Computed values

crystal & symmetry & system & experimental value & method & remark & result \\
\hline
WTaSe4 & P-6m2 & neutral Se-on-Ta antisite, 24-atom cell & - & GGA-PBEsol & - & electronic DOS in a window of about ±0.4 eV centered on the Fermi energy 0.221 states/eV per atom \\
MnP-type NiSi & Pnma & (001) surface, 8.3 Å film & - & GGA-PBE & doubtful: it includes the strain energy of another functional's geometry & specific surface energy 1.96 J/m² \\
NbMoS4 & - & sheet & - & GGA-PBE & - & work function 6.01 eV \\
Nb & - & film, in (001) orientation,, roughly 12 Å in thickness, outermost Nb sites occupied by Fe & - & GGA-PBE & - & mean nearest-neighbour (NN) spacing 2.716 Å; distance between the outermost atomic planes 9.016 Å; distance from a substituent to the closest unsubstituted atom of the slab 2.620 Å \\
Mn & Fm-3m & (001) surface, 10.5 Å film & Mn (I-43m): work function 4.1 eV (photoelectric) & GGA-PBEsol & doubtful & work function 4.41 eV \\
ilmenite MgSnO₃ & - & (112̄0) slab, t_film = 10.6 Å & MgSnO3 (phase not stated): optical gap 3.38 eV (film, direct allowed, spray-deposited from 1:1 Mg:Sn solution, annealed at 500 C, Tauc plot) & HSE & - & computed E_g 2.87 eV \\
In₂Ga₃P₅ & Cm & (0 1 0) slab, t_film = 8.0 Å & - & HSE06@PBE & - & valence band maximum below the vacuum level 5.75 eV \\
Heusler VMn₂Al & Fm3̄m & (1 1 0) slab, t_film = 8.2 Å & - & r2SCAN+rVV10 & doubtful & work function 4.91 eV \\
BaH₂ & Pnma & (0 1 0) slab, t_film = 6.2 Å & - & r²SCAN & - & specific surface energy 0.53 J/m² \\
NbSnPtSe₄S₂ & - & two-dimensional crystal & - & GGA-PBEsol & - & mixing energy relative to isostructural NbSnPtS₆ and NbSnPtSe₆ sheets 3.161 meV per atom \\
Ru₅Si₃ & Pbam & - & - & BLYP & - & electronic DOS in a window of about ±0.4 eV centered on the Fermi energy 0.701 states/eV per atom \\
monoclinic HfO₂ & P2₁/c & (0 0 1) slab, t_film = 10.3 Å & - & SevenNet-l3i5 (machine-learned potential) & - & specific surface energy 1.32 J/m² \\
Ge₃Si₃N₈ & R3 & Ga on the Si site, 1/6 substitution & - & GGA-PBE & - & energy of substitution 2.69 eV \\
Hf₂ZrS₃Se₃ & P3m1 & - & - & PBE+D3(BJ) & - & lattice parameter a 3.675 Å; cell length c 17.70 Å \\
ZrTa7C8 & P2/m & - & - & r²SCAN & - & heat of formation -0.78 eV atom⁻¹ \\
B33 ZrNi & Cmcm & (010) surface, 10.0 Å film & - & GGA-PBE & - & mean nearest-neighbour (NN) spacing 2.639 Å; extent of the slab's atomic coordinates along the surface normal 7.630 Å; minimum nearest-neighbour distance 2.601 Å \\
CsKBr₂ & R3̄m & neutral missing K atom, 28-atom host supercell & - & GGA-PBE & - & mean radial displacement of the defect's first coordination shell (positive outward) 0.291 Å; largest displacement of a host atom 0.316 Å \\
NbSe2 & P63/mmc & sheet, 3 layers & NbSe2 (P63/mmc): work function 5.9 eV & optB88-vdW & - & work function 5.75 eV \\
SnSi₂Ge₃ & Imm2 & (0 1 0) slab, hydrogen-terminated film, 12.1 Å thick & - & HSEsol & - & E_vac − E_CBM 3.45 eV \\
TiSSe & P3m1 & - & - & LDA & doubtful: it includes the strain energy of another functional's geometry & heat of formation -1.32 eV atom⁻¹ \\
BaAg₂Se₂ & I4/mmm & neutral missing Ag atom, 25-atom supercell, referenced to the pure elements & - & PET-OMAD-S (machine-learned potential) & - & defect formation energy 0.33 eV \\
CsRbS3 & Cmc21 & - & - & GGA-PBEsol & - & Debye temperature from elastic wave velocities 162.3 K \\
Mo₂NiB₂ & Immm & - & - & GGA-PBE & doubtful: it includes the strain energy of another functional's geometry & heat of formation -0.47 eV atom⁻¹ \\
MoS2 & - & neutral Mo vacancy in a sheet, 36-atom cell & - & GGA-PBE & - & distance between the outermost atomic planes 3.164 Å; mean radial displacement of the defect's first coordination shell (positive outward) 0.070 Å; largest displacement of a host atom 0.080 Å \\
CdI2-type SnSe₂ & - & two-dimensional crystal, 5 monolayers & bulk SnSe2 (CdI2 type (C6), P-3m1): band gap 1.0 eV (indirect) & HSEsol & - & computed E_g 1.10 eV \\
WMo₃SeTe₇ & P3m1 & Sb on the Te site (site 4 of 7), dopant: Sb, 4.76% & - & r2SCAN+rVV10 & - & lattice parameter a 3.502 Å; cell length c 28.09 Å; average nearest-neighbor distance at the 3-coordinate dopant site 2.766 Å; change in cell volume per atom -0.534 % \\
Cs2Mg2Br3I3 & P-6m2 & Cu substituting for Mg, 1 in 6 & - & HSE & - & computed largest eigenvalue gap in the neighborhood of the Fermi level 2.995 eV; computed energy of the lowest unoccupied state relative to the highest occupied state 1.523 eV; net μ_spin per cell 1 μ_B; largest on-site spin moment 0.454 μ_B \\
TaWMo & P3m1 & - & - & rev-vdW-DF2 & doubtful: it includes the strain energy of another functional's geometry & heat of formation -0.09 eV atom⁻¹ \\
Ge₃Si₅ & R3m & Sb on the Ge site (site 3 of 3), 1/12 substitution & - & GFN1-xTB (tight binding) & - & computed energy of the lowest unoccupied state relative to the highest occupied state 0.000 eV \\
Si2CGe & P3m1 & - & - & PET-OMAD-S (machine-learned potential) & - & mean atomic volume 15.0 Å³/atom \\
Mo₂SeS₃ & Cm & two-dimensional crystal, layer number N = 1 & - & PBE+D3(BJ) & - & cleavage energy E_cl 0.53 J/m² \\
CoNiSi4 & P4/mmm & Ag substituting for Ni, 1 in 4 & - & MACE-MPA-0 (machine-learned potential) & - & energy of substitution 3.46 eV \\